Task: estimate the PET-MAD-S 1.6 (machine-learned potential) result for the hafnium vanadium carbide HfV$_{4}$C$_{3}$ (No. 194).
Answer: bulk modulus B 189 GPa

Q: What does revTPSS give for a 2D form of ordered HfSe$_{0.75}$S$_{1.25}$ (+2.4% biaxial strain in its plane)?
A: The IP is 6.12 eV.

Q: What does MACE-MPA-0 (machine-learned potential) give for the yttrium bismuth aluminum oxide YBiAl$_{2}$O$_{6}$ (No. 155) (remark: without LO-TO splitting)?
A: The ω$_{max}$(Γ) is 721 cm-1.

Task: estimate the DFT-r2SCAN result for the tantalum molybdenum carbide TaMoC$_{2}$ (No. 123).
Answer: bulk modulus B 341 GPa

Task: estimate the DFT-PBE result for GeSi$_{2}$ (No. 8).
Answer: cell volume per atom 21.5 Å3/atom

Q: What does PET-MAD-S 1.6 (machine-learned potential) give for 10H-silicon carbide (No. 156) (+1.2% uniaxial strain along [1-100])?
A: The cell volume per atom is 10.4 Å3/atom.
As measured, unstrained SiC (P3m1) has a volume of 10.34 Å³/atom (diffraction).

Task: estimate the DFT-PBE result for tantala (Ta$_{2}$O$_{5}$) (No. 59) (remark: without LO-TO splitting).
Answer: ω$_{max}$(Γ) 973 cm-1

Q: What does DFT-PBE give for beta-cobalt?
A: The bulk modulus B is 211 GPa.
Measurements on it find a bulk modulus of 187 GPa (fcc).

Task: estimate the GW (G₀W₀@PBEsol) result for Cu2InAlO4 (P-3m1).
Answer: theoretical min. direct gap 2.614 eV

Task: estimate the r2SCAN+SOC result for the Nb-Mo compound NbMo (No. 65).
Answer: electronic DOS in a window of about ±0.2 eV centered on the Fermi energy 0.604 states/eV per atom, average band velocity magnitude at E$_{F}$ 7.775 10⁵ m/s and total energy with respect to the R-3m structure -353.0 meV/atom

Q: What does MS2 give for the lead zirconium ruthenium oxide Pb$_{2}$ZrRuO$_{6}$ (No. 12)?
A: The electronic DOS in a window of about ±0.2 eV centered on the Fermi energy is 0.271 states/eV per atom, the spin polarisation of the electronic states near the Fermi level is -99.91 % and the maximum site-projected spin moment is 1.390 μ_B.

Task: estimate the rev-vdW-DF2 result for ordered W$_{0.25}$Mo$_{0.75}$S$_{0.25}$Te$_{1.75}$ (No. 6).
Answer: cell volume per atom 24.7 Å3/atom

Task: estimate the DFT (LDA) result for Ni2Si (P63/mmc) (on the lattice of Ni2Ge).
Answer: theoretical bandgap energy 0.00 eV
Experimentally, unstrained Ni2Si (Pnma) has a band gap of 0 eV (metallic, no gap).

Q: What does DFT-PBEsol give for face-centered cubic ruthenium metal?
A: The electronic DOS in a window of about ±0.2 eV centered on the Fermi energy is 1.098 states/eV per atom and the average band velocity magnitude at E$_{F}$ is 6.678 10⁵ m/s.

Task: estimate the DFT-PBEsol result for gamma-triphosphorus pentanitride (+1.2% biaxial strain in the (001) plane).
Answer: cell volume per atom 9.5 Å3/atom
As measured, unstrained P3N5 (Imm2) has a volume of 9.25 Å³/atom (diffraction).

Task: estimate the DFT-PBE result for the tantalum vanadium nitride TaVN$_{2}$ (No. 174).
Answer: E$_{f}$ -1.07 eV per atom

Q: What does DFT-r2SCAN give for L12 PdPt$_{3}$?
A: The elastic constant C$_{44}$ is 77.03 GPa, the isotropic Poisson ratio (VRH) is 0.389, the polycrystalline longitudinal sound velocity is 4.185 km/s, the polycrystalline transverse sound velocity is 1.782 km/s and the Debye characteristic temperature from elastic data is 242.3 K.

Task: estimate the DFT (LDA) result for Zr2CN (P4/mmm) (-1.5% uniaxial strain along [001]).
Answer: theoretical bandgap energy 0.00 eV

Task: estimate the DFT-PBE result for CdZnO2 (R3m).
Answer: elastic constant C$_{44}$ 21.58 GPa, isotropic Poisson ratio (VRH) 0.402, polycrystalline longitudinal sound velocity 5.145 km/s, polycrystalline transverse sound velocity 2.083 km/s and Debye characteristic temperature from elastic data 289.3 K

Task: estimate the DFT-PBEsol result for B6O (R-3m) (+1.6% uniaxial strain along [1-100]).
Answer: lattice parameter a 5.431 angstrom, c-axis lattice parameter 12.24 angstrom, ρ$_{calc}$ 2.602 g cm⁻³, mean nearest-neighbour distance 1.581 angstrom, shortest bond length from O to its first coordination sphere 1.493 angstrom and distance from O to its farthest first-shell neighbor 1.504 angstrom
In experiments on unstrained B6O (B4C type, R-3m), the density is 2.64 g/cm³ (powder). In experiments on unstrained B6O (rhombohedral, R-3m), a = 5.37, c = 12.31 Å (hexagonal axes).

Task: estimate the DFT-PBE result for ordered TaSi$_{0.5}$Ge$_{0.5}$ (No. 47).
Answer: cell volume per atom 16.5 Å3/atom

Task: estimate the SCAN result for a 2D form of antimony sulfide (Sb$_{2}$S$_{3}$).
Answer: IP 6.05 eV

Q: What does PET-OMat-S (machine-learned potential) give for lithium aluminum telluride (LiAlTe$_{2}$) (No. 166)?
A: The cell volume per atom is 24.8 Å3/atom.

Task: estimate the PET-OMAD-S (machine-learned potential) result for the Li-Pd-Pb compound LiPd$_{2}$Pb (No. 225).
Answer: cell volume per atom 16.3 Å3/atom
In the lab, it shows a volume of 16.26 Å³/atom (diffraction).